Simulation summary

[r2SCAN meta-GGA] Tl2NiF6 (F-43m): mean atomic volume = 16 Å3/atom
[r2SCAN meta-GGA] NiCaLi₂O₃ (R3m, #160): B_0 = 127 GPa
[r2SCAN+U] VCu₃O₃ (P6₃/mmc, #194): density = 5.68 g cm⁻³, formation energy ΔE_cp relative to the most competing phases = 192 meV per atom, density of states at the Fermi level = 0.27 per eV per atom
[r2SCAN meta-GGA] BeB₂O₄ (Cc, #9): density = 3.15 g cm⁻³, formation energy ΔE_cp relative to the most competing phases = 21 meV per atom, crystal binding energy relative to isolated atoms = 6.62 eV atom⁻¹
[r2SCAN meta-GGA] germanium nitride (Ge₃N₄) (P-3m1, #164): net magnetic moment μ = 0.0 μB per atom
[r2SCAN meta-GGA] NiGe₃ (Cmce, #64): calculated VBM–CBM gap = 0.0 eV
[r2SCAN meta-GGA] Cu₄Si (I4/m, #87): mean atomic volume = 12 Å3/atom
[r2SCAN meta-GGA] Fe₇MoY₄Si₈ (C2, #5): ΔE_f = -0.6 eV atom⁻¹
[r2SCAN meta-GGA] chalcopyrite MgSiN2 (I-42d): density = 3.16 g cm⁻³, formation energy ΔE_cp relative to the most competing phases = 33 meV per atom, crystal binding energy relative to isolated atoms = 5.33 eV atom⁻¹ [observed: MgSiN2 (Pna21): density = 3140 kg/m³ (ceramic, 300 K)]
[revTPSS] Co₂Mg₃ (P4₁32, #213): net magnetic moment μ = 0.5 μB per atom
[r2SCAN+rVV10] CsCeBO₆C (P-1, #2): density = 4.52 g cm⁻³, formation energy ΔE_cp relative to the most competing phases = 29 meV per atom, crystal binding energy relative to isolated atoms = 6.19 eV atom⁻¹
[r2SCAN+rVV10] Mg5CrAs4 (P-3m1): density = 3.82 g cm⁻³, formation energy ΔE_cp relative to the most competing phases = 291 meV per atom, crystal binding energy relative to isolated atoms = 2.92 eV atom⁻¹, density of states at the Fermi level = 0.30 per eV per atom
[r2SCAN+U] GaBiBa₂O₅ (Pbcm, #57): calculated VBM–CBM gap = 3.9 eV
[HSE06 hybrid DFT] PdTiO4 (Cmmm): ΔE_f = -1.7 eV atom⁻¹
[r2SCAN+rVV10] Hf₄S₅ (Cm, #8), no spin: mean atomic volume = 18 Å3/atom
[r2SCAN meta-GGA] Al₈Fe₄Ho(100) slab (I4/mmm, #139): E_surf = 1.7 J/m²
[r2SCAN+rVV10] ZnS2 (P63/mmc), (0001) surface: ionisation energy = 4.9 eV
[r2SCAN meta-GGA] Al₃FeSi₂(010) slab (Pbcn, #60), no spin: workfunction = 4.3 eV
[r2SCAN+rVV10] InCuBi₂O₆ (P2/c, #13): density = 8.39 g cm⁻³, formation energy ΔE_cp relative to the most competing phases = 77 meV per atom, crystal binding energy relative to isolated atoms = 4.16 eV atom⁻¹
[PBEsol+DMFT at 600 K with a fixed double counting] Ru₃Mn (Pm-3m, #221), double counting: fixed, bands: pbesol, kelvin: 600: spectral weight on magnetic ions normalised to the total at the poorer edge of the DMFT energy gap, assigned 0 if there is no gap or a broad band sets it = 0.00 %
[r2SCAN meta-GGA] InMoN2 (P42/mmc): mean atomic volume = 16 Å3/atom
[r2SCAN+rVV10] AuVSe3 (P-3m1): density = 7.63 g cm⁻³, formation energy ΔE_cp relative to the most competing phases = 149 meV per atom, crystal binding energy relative to isolated atoms = 3.77 eV atom⁻¹, density of states at the Fermi level = 0.46 per eV per atom
[r2SCAN+rVV10] Ba₅Sb₃ (P6₃/mcm, #193): density = 5.14 g cm⁻³, formation energy ΔE_cp relative to the most competing phases = -38 meV per atom, crystal binding energy relative to isolated atoms = 3.69 eV atom⁻¹ [observed: density = 5.25 g/cm³ (Mn5Si3 type, X-ray diffraction)]
[r2SCAN meta-GGA] MgB₄ON₄ (P3m1, #156): B_0 = 318 GPa
[a test of r2SCAN+U's magnetic order (no splitting calculated)] VBrF₂ (I4₁/amd, #141) (remark: not an altermagnet): mean AM spin splitting at the HSE06 level = 0.000 eV
[r2SCAN+rVV10] barium disilicide (BaSi₂) (P4₃32, #212): B_0 = 59 GPa [observed: BaSi2 (Pnma): bulk modulus = 27.94 GPa (powder, high-pressure X-ray diffraction)]
[r2SCAN+rVV10] GdBrCl (P6₃mc, #186): ΔE_f = -2.2 eV atom⁻¹
[r2SCAN+rVV10] AuNbSbTe4 (Cmc21): density = 7.59 g cm⁻³, formation energy ΔE_cp relative to the most competing phases = 44 meV per atom, crystal binding energy relative to isolated atoms = 3.60 eV atom⁻¹, density of states at the Fermi level = 0.23 per eV per atom
[r2SCAN+DMFT at 600 K with a fixed double counting, paramagnetic] MnMo₃ (P4/nmm, #129), double counting: fixed, bands: r2scan, kelvin: 600: calculated paramagnetic-phase band gap from dynamical mean-field theory = 0.0 eV, largest long-lived local moment of the paramagnet along a single axis from dynamical mean-field theory = 2.05 μ_B, largest instantaneous local magnetic moment along one axis from DMFT = 2.76 μ_B
[r2SCAN+rVV10] Cr₂SiOSe₄ (C2/m, #12): maximum magnetic moment on an individual atom = 2.86 μ_B, saturation magnetisation μ_0M_s = 0.00 T, energy by which FM order is favored over the best competing order = -8 meV per magnetic atom
[r2SCAN+rVV10] In₁₃P₁₁S₃(010) slab (Cc, #9): ionisation energy = 5.8 eV
[HSE06 hybrid DFT] Ni₅Cm₄Hf₅Ge₄As₂F₁₀ (R3m, #160): maximum magnetic moment on an individual atom = 6.51 μ_B, saturation magnetisation μ_0M_s = 0.71 T